Computed values

Task: estimate the PET-OMAD-S (machine-learned potential) result for PtAl3 (P-6m2).
Answer: volume 15.6 Å³/atom

Task: estimate the DFT (PBEsol) result for AlBPSb (P3m1, No. 156) (P = 3 GPa).
Answer: volume 18.7 Å³/atom

Task: estimate the non-SCC DFTB (tight binding) result for β-cristobalite SiO₂ (I4̄2d, No. 122) (+1% equibiaxial strain in (001)).
Answer: volume 14.3 Å³/atom
In experiments on unstrained SiO2 (P3221), the volume is 12.56 Å³/atom (298 K, diffraction).

Task: estimate the LAK result for ordered Mg₀.₅Zn₀.₅O (R3m, No. 160).
Answer: volume 12.1 Å³/atom

Task: estimate the DFT (PBE) result for zinc-blende ZnSe (F4̄3m, No. 216).
Answer: volume 23.6 Å³/atom
In the lab, it shows a volume of 22.76 Å³/atom (diffraction).

Q: What does DFT (PBE) give for rock-salt NaF (Fm3̄m, No. 225)?
A: The volume is 13.1 Å³/atom.
Experimentally, it has a volume of 12.44 Å³/atom (303 K, diffraction).

Task: estimate the PBE+D4 result for MgZn2O3 (I-4m2).
Answer: volume 12.2 Å³/atom

Q: What does RPBE give for ordered AlP₀.₅As₀.₅ (P4̄m2, No. 115)?
A: The volume is 22.6 Å³/atom.

Q: What does DFT (PBE) give for LiMgPdSb (F4̄3m, No. 216)?
A: The volume is 17.9 Å³/atom.

Task: estimate the DFT (PBEsol) result for Al (Fm3̄m, No. 225) (P = 10 GPa).
Answer: volume 14.7 Å³/atom
When Al (Fm-3m) at ambient pressure is measured, the volume is 16.41 Å³/atom (diffraction).

Task: estimate the DFT (r2SCAN) result for HfTi₂CN₂ (P3m1, No. 156).
Answer: volume 10.5 Å³/atom

Task: estimate the PET-OMAD-S (machine-learned potential) result for TaV₂B₆ (R3̄m, No. 166).
Answer: volume 8.2 Å³/atom

Task: estimate the DFT (PBEsol) result for zinc-blende AlAs (F4̄3m, No. 216) (-0.75% equibiaxial strain in (001)).
Answer: volume 22.7 Å³/atom
Experimentally, unstrained AlAs (F-43m) has a volume of 22.67 Å³/atom (diffraction).

Task: estimate the SevenNet-0 (machine-learned potential) result for PbTiSe3 (P4mm).
Answer: volume 28.4 Å³/atom

Task: estimate the DFT (PBEsol) result for BaAu₂ (P6/mmm, No. 191) (+0.5% equibiaxial strain in (101̄0)).
Answer: volume 27.3 Å³/atom
When unstrained BaAu2 (P6/mmm) is measured, the volume is 27.44 Å³/atom (diffraction).

Task: estimate the PET-OMat-S+D3(BJ) (machine-learned potential) result for SrMg2Sb2 (P-3m1) (-1% biaxial strain in the (0001) plane).
Answer: volume 29.0 Å³/atom
As measured, unstrained SrMg2Sb2 (P-3m1) has a volume of 29.96 Å³/atom (diffraction).

Q: What does DFT (PBEsol) give for LiISe3 (P63)?
A: The volume is 38.9 Å³/atom.

Q: What does PET-MAD-S 1.6 (machine-learned potential) give for ordered AlAs₀.₂₅Sb₀.₇₅ (P4̄m2, No. 115)?
A: The volume is 27.8 Å³/atom.

Q: What does DFT (LDA) give for InSc₂N₃ (P3m1, No. 156)?
A: The volume is 14.2 Å³/atom.

Task: estimate the SevenNet-0+D3(BJ) (machine-learned potential) result for CsAu (Pm3̄m, No. 221).
Answer: volume 38.6 Å³/atom
Measurements on it find a volume of 38.71 Å³/atom (diffraction).

Q: What does PET-MAD-S 1.6 (machine-learned potential) give for cubic Rb₂Se?
A: The volume is 43.2 Å³/atom.
In experiments on it, the volume is 42.97 Å³/atom (diffraction).

Task: estimate the rSCAN result for YPtSb (F-43m) (at 0.5 GPa).
Answer: volume 23.7 Å³/atom
When YPtSb (F-43m) at ambient pressure is measured, the volume is 23.05 Å³/atom (diffraction).

Task: estimate the DFT (PBE) result for AlBAs₂ (R3m, No. 160).
Answer: volume 18.7 Å³/atom

Task: estimate the DFT (PBEsol) result for HfWNb₂N₄ (P6̄m2, No. 187).
Answer: volume 10.5 Å³/atom

Q: What does Tersoff (force field) give for C (Fd3̄m, No. 227)?
A: The volume is 5.7 Å³/atom.
When it is measured, the volume is 5.67 Å³/atom (diffraction).

Task: estimate the rev-vdW-DF2 result for Ge₅Si (P3m1, No. 156) (+1.5% equibiaxial strain in (112̄0)).
Answer: volume 24.0 Å³/atom

Q: What does PBE+D3(BJ) give for Al₂GaP₂As (I4̄m2, No. 119)?
A: The volume is 21.1 Å³/atom.

Q: What does DFT (PBEsol) give for epsilon-ZrH2 (I4/mmm) (-2.4% uniaxial strain along [100])?
A: The volume is 8.9 Å³/atom.
Measurements on unstrained ZrH2 (I4/mmm) find a volume of 9.25 Å³/atom (diffraction).

Task: estimate the DFT (PBEsol) result for ordered Cd₀.₂₅Hg₀.₇₅Se (P4̄3m, No. 215).
Answer: volume 28.8 Å³/atom

Task: estimate the GFN1-xTB (tight binding) result for BN (Fmm2, No. 42) (+0.5% equibiaxial strain in (010)).
Answer: volume 9.4 Å³/atom
Experiment gives unstrained BN (F-43m) a volume of 5.91 Å³/atom (diffraction).

Q: What does MACE-MPA-0 (machine-learned potential) give for TaNbSi (P3m1, No. 156)?
A: The volume is 17.2 Å³/atom.

Task: estimate the PET-OMAD-S (machine-learned potential) result for Ge₅C₃ (P4̄3m, No. 215).
Answer: volume 14.3 Å³/atom